{"formula": "Sr2Cu3Ge", "sg": "R-3m", "xc": "SevenNet-l3i5 (machine-learned potential)", "formation energy [eV per atom]": -0.1}
{"formula": "V4Mo", "sg": "R-3m", "xc": "HSE06", "formation energy [eV per atom]": -0.1}
{"formula": "CaTaN2", "sg": "R-3m", "xc": "PET-OMat-S (machine-learned potential)", "formation energy [eV per atom]": -1.3, "experiment": "formation enthalpy -643.7 kJ/mol (powder, high-temperature oxide melt drop solution calorimetry)"}
{"formula": "CuSnSbTe", "sg": "R3m", "xc": "LAK", "remark": "doubtful: it includes the strain energy of another functional's geometry", "formation energy [eV per atom]": -0.1}
{"formula": "Ta3Ga", "sg": "Pmmn", "xc": "r²SCAN+SOC", "formation energy [eV per atom]": 0.0}
{"formula": "NiCoS2", "sg": "P-4m2", "xc": "SOGGA", "remark": "not the ground state; doubtful: it includes the strain energy of another functional's geometry", "formation energy [eV per atom]": -0.4}
{"formula": "TaMn3Ge2C2", "sg": "P3m1", "xc": "HSE06", "remark": "doubtful", "formation energy [eV per atom]": 0.0}
{"formula": "VTaP2", "sg": "Pmc2_1", "xc": "r²SCAN+SOC", "formation energy [eV per atom]": -0.9}
{"formula": "Al3BP3Sb", "sg": "Amm2", "xc": "PET-OMat-S (machine-learned potential)", "formation energy [eV per atom]": -0.3}
{"formula": "NbVPt2", "sg": "P4/mmm", "xc": "RPA@r²SCAN", "formation energy [eV per atom]": -0.7}
{"formula": "NiPdAg2O4", "sg": "P2/m", "xc": "HSE06", "formation energy [eV per atom]": -0.4}
{"formula": "ZrWFe2", "sg": "P4/mmm", "xc": "PBEsol", "formation energy [eV per atom]": 0.0}